Q: What does DFT-PBE give for zirconium niobium oxide (ZrNbO<sub>4</sub>) (space group P4/mmm, #123) (+0.8% uniaxial strain along [001])?
A: The lattice constant a is 3.582 Å, the lattice constant c is 5.069 Å, the density is 6.336 g/cm³, the mean distance to the nearest neighbour is 2.184 Å, the shortest distance from O to its first shell of neighbours is 2.179 Å and the longest distance from O to its first shell of neighbours is 2.586 Å.

Task: estimate the DFT-PBEsol result for Ga<sub>2</sub>AlAsSb<sub>2</sub> (space group P3m1, #156) (+1.5% biaxial strain in the (0001) plane).
Answer: lowest optical phonon at the zone centre (negative if imaginary) 41.12 cm⁻¹

Q: What does r2SCAN+SOC give for rock salt AgBr (space group Fm-3m, #225)?
A: The theoretical band gap is 1.2 eV.
Experimentally, it has a band gap of 2.5 eV (powder, UV-vis diffuse reflectance).

Task: estimate the EAM (force field) result for the Zr-Mg compound ZrMg (space group Pm-3m, #221) (remark: without LO-TO splitting).
Answer: highest zone-center phonon frequency 314 cm-1

Task: estimate the GFN1-xTB (tight binding) result for γ-Si<sub>3</sub>N<sub>4</sub> (+1.6% biaxial strain in the (110) plane).
Answer: volume 9 Å³/atom
Experiment gives unstrained Si3N4 (P63/m) a volume of 10.39 Å³/atom (200 K, diffraction).

Q: What does DFT (r2SCAN) give for cementite-type Pd<sub>3</sub>P (-0.8% uniaxial strain along [010])?
A: The density of states within about 0.4 eV of the Fermi level is 0.359 states/eV per atom, the energy relative to the unstrained cell is 0.440 meV/atom and the uniaxial stress, positive in tension is -0.978 GPa.

Task: estimate the MACE-MPA-0 (machine-learned potential) result for Cs<sub>6</sub>OCl<sub>4</sub> (space group R-3c, #167) (+2% uniaxial strain along [0001]).
Answer: energy relative to the unstrained cell 1.053 meV/atom and uniaxial stress, positive in tension 0.413 GPa

Task: estimate the DFT-PBEsol result for gold copper indium oxide (AuCuIn<sub>2</sub>O<sub>4</sub>) (space group C2/m, #12).
Answer: volume 14 Å³/atom

Task: estimate the DFT-PBE result for RbLuS2 (space group R-3m) (on the lattice of CsLuS2).
Answer: mean distance to the nearest neighbour 2.929 Å and mean distance from the Rb site to its 6 nearest neighbours 3.447 Å

Task: estimate the DFT (r2SCAN) result for NbTiSiGe (space group Pmmm, #47).
Answer: density of states within about 0.2 eV of the Fermi level 0.547 states/eV per atom and mean Fermi velocity 4.987 10⁵ m/s

Q: What does DFT (r2SCAN) give for NiAl2 (space group Immm)?
A: The bulk modulus is 141 GPa.

Q: What does PBE0@PBE give for SiO<sub>2</sub> (space group C2, #5) (+2.4% shear strain between [100] and [010])?
A: The theoretical band gap is 8.3 eV.
Experiment gives unstrained SiO2 (hexagonal, P3121) a band gap of 8.9 eV (direct).

Q: What does WC give for cubic pyrochlore Cd<sub>2</sub>Nb<sub>2</sub>O<sub>7</sub>?
A: The formation energy is -2.2 eV/atom.

Task: estimate the DFT-PBEsol result for the Au-Pd-In-Sn compound Au<sub>2</sub>PdInSn<sub>4</sub> (space group P2/m, #10).
Answer: density of states within about 0.2 eV of the Fermi level 0.428 states/eV per atom

Task: estimate the PBE+D2 result for CuGaAsCl (space group I2<sub>1</sub>2<sub>1</sub>2<sub>1</sub>, #24) (-1.6% biaxial strain in the (100) plane).
Answer: theoretical smallest direct gap 0.385 eV

Task: estimate the r2SCAN+D3(BJ) result for MgSnO2 (space group P4mm) (remark: doubtful).
Answer: hole mass (harmonic mean over directions) 1.620 m_e

Task: estimate the DFT-PBE result for ordered Hf<sub>0.5</sub>Ti<sub>0.5</sub>O<sub>2</sub> (space group I-4m2, #119) (-3% biaxial strain in the (100) plane, other dimensions held).
Answer: theoretical band gap 2.3 eV
Experimentally, Hf0.5Ti0.5O2 (orthorhombic, Pbcn) has an optical gap of 3.42 eV (film, annealed, indirect allowed transition, XPS Hf:Ti 0.38:0.62, optical absorption).

Task: estimate the DFT-PBEsol result for ordered Sn<sub>0.25</sub>Si<sub>0.75</sub>O<sub>2</sub> (space group Immm, #71) (-3% biaxial strain in the (001) plane, other dimensions held).
Answer: theoretical smallest direct gap 4.079 eV

Task: estimate the MACE-MPA-0+D3(BJ) (machine-learned potential) result for HfSSe (space group P3m1, #156) (-4.5% uniaxial strain along [0001]).
Answer: volume 22 Å³/atom

Task: estimate the PBE0@PBE result for ordered Mg<sub>0.5</sub>Zn<sub>0.5</sub>O (space group P4/mmm, #123) (+3% biaxial strain in the (001) plane, other dimensions held).
Answer: theoretical smallest direct gap 4.688 eV
In the lab, Mg0.5Zn0.5O (alloy, P63mc) shows a band gap of 4.5 eV (film).

Task: estimate the DFT-PBE result for zinc-blende InP (space group F-43m) (+1.2% biaxial strain in the (001) plane).
Answer: mean electron effective mass 0.05 m_e
Experiment gives unstrained InP (F-43m) an electron mass of 0.077 m_e (at Γ).

Task: estimate the hybrid DFT (HSE06) result for an ultrathin sheet of GeBi<sub>2</sub>Te<sub>4</sub> (+1% biaxial strain in its plane).
Answer: theoretical smallest direct gap 0.799 eV

Q: What does DFT-PBEsol give for Zn<sub>4</sub>S<sub>2</sub>SeTe (space group Pmm2, #25) (-1% biaxial strain in the (010) plane) (remark: doubtful)?
A: The static dielectric constant is 10.

Task: estimate the MACE-MPA-0 (machine-learned potential) result for EuPtAlZn2 (space group Imm2).
Answer: shear modulus (Hill average) 22.29 GPa and Young's modulus (Hill average) 60.02 GPa